First-principles data

Calculations on Cd2ZnS2Te [P3m1] with CAM-B3LYP yield a calculated smallest direct gap of 3.050 eV.

With HSE06 hybrid DFT, we obtain for trigonal TiGe₂O₆ [P3̄1m, #162] (same cell size and shape as ZrGe₂O₆) a calculated smallest direct gap of 3.640 eV.

With HSE06+D3(BJ), we obtain for trigonal SbSeCl [P3m1, #156] a calculated smallest direct gap of 1.405 eV.

With sX-LDA, we obtain for BiSbSe2Te [P21/m] (at 3 GPa) a calculated smallest direct gap of 0.464 eV. When BiSbSe2Te (alloy, R-3m) at ambient pressure is measured, the band gap is 0.16 eV (300 K, onset of infrared transmittance).

Calculations on alpha-silver aluminum oxide with WC yield a calculated smallest direct gap of 2.832 eV.

Calculations on InGaSSe [R3m] (-3% biaxial strain in the (0001) plane, other dimensions held) with HSEsol yield a calculated smallest direct gap of 1.945 eV.

Calculations on orthorhombic Y₂S₃ (yttrium sesquisulfide) [Fddd, #70] with DD-RSH-CAM yield a calculated smallest direct gap of 3.375 eV. Experiment gives Y2S3 (monoclinic, P21/m) a band gap of 2.58 eV.

With evGW@r²SCAN, we obtain for tetragonal CdSnZn₂Te₄ [I4̄, #82] (uniaxial strain ∥ [001]: +1.5%) a calculated smallest direct gap of 2.023 eV.

With SCAN+rVV10, we obtain for monoclinic In₂GaAlP₄ [Pm, #6] (uniaxial strain ∥ [010]: -3%, transverse dimensions constant) a calculated smallest direct gap of 1.323 eV.

With HSE03, we obtain for cubic TiNH [F4̄3m, #216] (shear strain of +1.5% between the [001] and [110] directions) a calculated smallest direct gap of 1.220 eV, an energy relative to the unstrained cell of 0.243 meV/atom and a shear stress of 0.553 GPa.

Calculations on orthorhombic B₄P₃Sb [Amm2, #38] (uniaxial strain ∥ [001]: +0.75%) with AM05 yield a calculated smallest direct gap of 0.588 eV.

Calculations on Rb2Pd3Se4 [Fmmm] (on the lattice of Cs2Pd3Se4) with HSE06 hybrid DFT yield a calculated smallest direct gap of 1.970 eV.

Calculations on monoclinic Sc₃BiSeTe₅ [Cm, #8] (+1% biaxial strain parallel to (100)) with DFT-LDA yield a calculated smallest direct gap of 0.669 eV.

Calculations on rhombohedral TaS₂H [R3m, #160] with SOGGA11-X yield a calculated smallest direct gap of 4.616 eV.

Calculations on hexagonal tungsten disilicide (uniaxial strain ∥ [11̄00]: -1%) with DFT (PBEsol) (remark: doubtful: the gap is so narrow that the bands may be crossed or inverted) yield a calculated smallest direct gap of 0.667 eV.

Calculations on CuHg2GaTe4 [Cm] with HSE06 hybrid DFT yield a calculated smallest direct gap of 0.248 eV.

With WC, we obtain for Ga2STe2 [Imm2] a calculated smallest direct gap of 1.317 eV.

Calculations on monoclinic InB₃N₄ [Cm, #8] (-1% biaxial strain parallel to (001)) with evGW@r²SCAN yield a calculated smallest direct gap of 1.715 eV.

With r2SCAN meta-GGA, we obtain for monoclinic Cd₂GeO₄ (cadmium orthogermanate) [C2/m, #12] a calculated smallest direct gap of 1.065 eV.

With HSE06 hybrid DFT, we obtain for orthorhombic Mg₄Bi₂AsPO₁₂ [Amm2, #38] (at 1.5 GPa) a calculated smallest direct gap of 4.980 eV.

With PBEsol+D3(BJ), we obtain for orthorhombic BeZn₂O₃ [Imm2, #44] a calculated smallest direct gap of 1.747 eV.

With DFT (PBEsol), we obtain for rhombohedral CsBiIn₂Br₆ [R3, #146] (remark: doubtful: two programs disagree under PBEsol) a calculated smallest direct gap of 1.893 eV.

With HISS, we obtain for orthorhombic perovskite strontium zirconium oxide [Pnma, #62] (-1% biaxial strain parallel to (001)) a calculated smallest direct gap of 6.208 eV.

Calculations on In2B3P4As [R3m] with HSE06 hybrid DFT (remark: doubtful) yield a calculated smallest direct gap of 0.537 eV.